* orthorhombic Cu₂GeTeSe₂ in #44: r2SCAN cell volume per atom 23.2 A^3/atom
* tetragonal Ga₃BAs₄ in #121: r2SCAN cell volume per atom 20.1 A^3/atom
* cubic iron selenide FeSe₂ in #205: r²SCAN+rVV10 cell volume per atom 15.8 A^3/atom; vs measured: FeSe2 (Pnnm): volume = 16.58 Å³/atom (diffraction)
* monoclinic B₂O₃ in #15: r2SCAN cell volume per atom 10.0 A^3/atom; vs measured: B2O3 (P3121): volume = 9.05 Å³/atom (diffraction)